Q: What does PBE give for ordered Hf0.25Ti0.75Si (space group Pm) (+3% [010] uniaxial strain, lateral dimensions fixed)?
A: The calculated bandgap is 0.00 eV.

Q: What does MACE-MPA-0 (machine-learned potential) give for N3Nb2Zr (space group P-3m1)?
A: The volume per atom is 11.4 Å^3/atom.

Task: estimate the PBEsol result for γ-Y2Si2O7 (space group P21/c).
Answer: shortest interatomic distance involving Y 2.236 Å

Task: estimate the PBE result for HfTiO4 (space group P-4m2).
Answer: volume per atom 10.7 Å^3/atom

Q: What does PET-OMat-S (machine-learned potential) give for ClGa2P (space group R-3m) (remark: without LO-TO splitting)?
A: The highest optical phonon frequency at Γ is 239 1/cm.

Q: What does AM05 give for KYSn2O6 (space group I-42m) (remark: doubtful: it includes the strain energy of another functional's geometry)?
A: The ΔH_f is -2.05 eV per atom.

Q: What does GFN1-xTB (tight binding) give for SnSi2Ge3 (space group Cc) (+0.75% biaxial strain in the (001) plane)?
A: The volume per atom is 24.6 Å^3/atom.

Q: What does PBEsol give for TaNbCN (space group P4/mmm) (+3% uniaxial strain along [001])?
A: The calculated bandgap is 0.00 eV.

Q: What does PBE give for AlTl3 (space group P-6m2)?
A: The ΔH_f is 0.15 eV per atom.

Task: estimate the PBEsol result for NiO3Sc (space group P4mm) (external pressure of 3 GPa).
Answer: unit-cell parameter a 3.559 Å, unit-cell edge length c 4.019 Å, mass per unit volume 4.946 g/cc and average nearest-neighbor distance ⟨d_NN⟩ 1.894 Å

Q: What does r2SCAN give for CoF6Ti (space group Fm-3m) (remark: not the ground state)?
A: The volume per atom is 14.4 Å^3/atom.

Q: What does revTPSS give for HfO6Pb2Sn (space group P4/mmm) (external pressure of 10 GPa)?
A: The volume per atom is 13.1 Å^3/atom.

Q: What does r2SCAN give for LiPS4Zn (space group I-4)?
A: The minimum optical phonon frequency ω_min at the Γ point (imaginary modes negative) is 86.52 1/cm, the average ε_∞ is 4.530, the static refractive index n(0) averaged over directions is 2.128 and the birefringence n_∥ − n_⊥ relative to the optic axis is 0.018.

Q: What does r2SCAN give for AgCuSn (space group I4/mmm) (ε_[110] = -1%, uniaxial)?
A: The unit-cell parameter a is 4.169 Å, the unit-cell edge length c is 12.66 Å, the mass per unit volume is 8.755 g/cc, the average nearest-neighbor distance ⟨d_NN⟩ is 2.712 Å, the d_min(Ag–first shell) is 2.694 Å and the distance from Ag to its farthest first-shell neighbor is 2.969 Å.

Task: estimate the PBEsol result for NW2 (space group I4_1/amd) (lattice parameters set to Ta2N values).
Answer: mean density of states in a window of roughly ±0.2 eV centred on E_F 0.646 states/eV per atom

Q: What does LDA give for MoWS4 (space group P-6m2) (-1% biaxial strain in the (0001) plane) (remark: without LO-TO splitting)?
A: The highest optical phonon frequency at Γ is 477 1/cm.

Q: What does PET-OMat-S (machine-learned potential) give for hcp Pd (space group P63/mmc)?
A: The volume per atom is 15.4 Å^3/atom.
As measured, Pd (Fm-3m) has a volume of 14.71 Å³/atom (diffraction).

Q: What does PBEsol give for hexagonal CrSi2?
A: The Hill shear modulus is 167.4 GPa, the VRH-averaged elastic modulus E is 397.3 GPa, the ΔE relative to P6222 is 0.00 meV atom⁻¹, the ν_VRH is 0.186 and the longitudinal wave speed c_L in a polycrystal is 9.168 km s⁻¹.
Experiment gives it a shear modulus of 147 GPa, a Young's modulus of 354.6 GPa and a Poisson's ratio of 0.18.

Task: estimate the revPBE result for Ti3Co3Ge2Si (space group P-6) (-1% biaxial strain in the (0001) plane).
Answer: mean density of states in a window of roughly ±0.2 eV centred on E_F 0.722 states/eV per atom

Q: What does LDA give for CdSeTeZn (space group R3m) (ε_biax = +2.4% in the (10-10) plane, all other strains zero)?
A: The minimum optical phonon frequency ω_min at the Γ point (imaginary modes negative) is 39.70 1/cm.

Q: What does r2SCAN give for HfSi4Ta3 (space group Pmmm)?
A: The mean density of states in a window of roughly ±0.2 eV centred on E_F is 0.365 states/eV per atom.

Q: What does GFN1-xTB (tight binding) give for CGe3Si2 (space group Cm) ([001]–[010] shear strain: +4.5%)?
A: The tangential stress is 1.051 GPa.

Q: What does vdW-DF-cx give for CHfN2Ti2 (space group P3m1)?
A: The calculated bandgap is 0.00 eV.

Q: What does PET-MAD-S 1.6 (machine-learned potential) give for PbSiC2 (space group I-42d) (on the lattice of SnSiC2)?
A: The bulk modulus B is 213 GPa.

Task: estimate the SevenNet-l3i5 (machine-learned potential) result for Fe2O6RuSc (space group R3) (remark: without LO-TO splitting).
Answer: highest optical phonon frequency at Γ 599 1/cm

Q: What does LDA give for AgAlSSe (space group R3m)?
A: The calculated bandgap is 0.00 eV.

Task: estimate the SevenNet-l3i5 (machine-learned potential) result for AgAuNi4Sn4 (space group Pm) (ε_[010] = -2.4%, uniaxial).
Answer: strain energy 1.827 meV atom⁻¹ and applied uniaxial stress (σ > 0 for tension) -1.311 GPa

Q: What does PBE give for K6NbO16Ta (space group C2) (ε_biax = -2% in the (001) plane)?
A: The distance from Ta to its farthest first-shell neighbor is 2.073 Å and the out-of-plane strain normal to (001) is 1.925 %.

Q: What does HSE06@PBE give for BaPbZr2O6 (space group Pmm2) (+3% biaxial strain in the (001) plane, other dimensions held)?
A: The calculated bandgap is 4.59 eV.

Task: estimate the PBE result for AlNbO6Sr2 (space group P4/mmm) (ε_[100] = +1.5%, uniaxial).
Answer: calculated E_g^dir 0.982 eV

Q: What does SevenNet-l3i5+D3(BJ) (machine-learned potential) give for Al4As3Bi (space group P3m1)?
A: The bulk modulus B is 60 GPa.

Q: What does PBEsol give for LaSe6Ti2Y (space group Fm-3m)?
A: The ΔH_f is -1.18 eV per atom.